{"compound": "β-Si3N4", "space_group": "P63/m", "method": "PBE", "theoretical density [g/cm^3]": 3.132, "mean NN distance [angstrom]": 1.745, "a-axis length [angstrom]": 7.663, "unit-cell edge length c [angstrom]": 2.926, "shortest distance between silicon and a neighbouring atom [angstrom]": 1.742, "experimental value": "density = 3.187 g/cm³ (β, X-ray density), a = 7.61, c = 2.91 Å (β)"}
{"compound": "gadolinium oxyselenide", "space_group": "No. 164", "system": "-0.75% uniaxial strain along [0001]", "method": "PBE+U", "calculated electronic band gap [eV]": 2.00, "experimental value": "Gd2O2Se (P-3m1): optical gap = 3.6 eV (roughly, at an unstated temperature, on a powder)"}
{"compound": "Cu4Cl3Br", "space_group": "No. 156", "system": "+2.4% uniaxial strain along [1-100]", "method": "GFN1-xTB (tight binding)", "total energy per atom referenced to zero strain [meV atom⁻¹]": 1.406, "applied uniaxial stress (σ > 0 for tension) [GPa]": 0.882}
{"compound": "Hf2Ag", "space_group": "No. 69", "method": "LDA", "N(E) within ~0.4 eV of EF [states/eV per atom]": 0.511}
{"compound": "tin(II) selenide", "space_group": "No. 63", "system": "-1.5% uniaxial strain along [100]", "method": "LDA (VWN)", "directionally averaged hole effective mass (harmonic mean) [m_0]": 0.114, "experimental value": "unstrained SnSe (orthorhombic, Pnma): hole mass = 0.15 m_e (density-of-states)"}
{"compound": "Cu2HgSiSe4", "space_group": "No. 82", "system": "-2.4% biaxial strain in the (001) plane", "method": "PBE", "a-axis length [angstrom]": 5.574, "unit-cell edge length c [angstrom]": 11.81, "theoretical density [g/cm^3]": 6.080, "mean NN distance [angstrom]": 2.402, "min. Si–1NN distance [angstrom]": 2.336, "longest Si–X distance (X = first-shell neighbor) [angstrom]": 2.336, "experimental value": "unstrained Cu2HgSiSe4 (wurtz-stannite, Pmn21): density = 6.248 g/cm³ (300 K, X-ray)"}
{"compound": "cadmium(II) chloride", "space_group": "No. 58", "system": "on the lattice of CaCl2", "method": "PBEsol", "lowest zone-center optical phonon frequency (negative if imaginary) [1/cm]": 39.86, "average high-frequency dielectric constant": 3.822, "orientationally averaged refractive index in the long-wavelength limit": 1.955, "experimental value": "unstrained CdCl2 (R-3m): refractive index = 1.714 (at 589 nm, least principal value)"}
{"compound": "CaZn3O4", "space_group": "No. 12", "method": "LDA", "mean Ca-site bond distance (CN = 6) [angstrom]": 2.258}
{"compound": "Pb5SnO6", "system": "ultrathin sheet", "method": "PBE", "a-axis length [angstrom]": 4.181, "b [angstrom]": 11.54, "mean NN distance [angstrom]": 2.292, "thickness d from the bottommost to the topmost atom [angstrom]": 2.435}
{"compound": "γ-MgH2", "space_group": "Pbcn", "system": "-1% biaxial strain in the (001) plane", "method": "PBE", "longest Mg–X distance (X = first-shell neighbor) [angstrom]": 1.986, "perpendicular strain ε⊥ along the (001) normal [%]": 0.533}
{"compound": "Nb2O5", "space_group": "Cmmm", "system": "-0.8% uniaxial strain along [100]", "method": "HSE06@PBE", "calculated min. direct gap [eV]": 4.096, "experimental value": "unstrained Nb2O5 (orthorhombic T-phase, Pbam): band gap = 3.42 eV (powder, UV-vis spectroscopy)"}
{"compound": "lithium aluminum iodide", "system": "ultrathin sheet", "method": "PBE", "average in-plane Young's modulus of the sheet [N/m]": 21.83}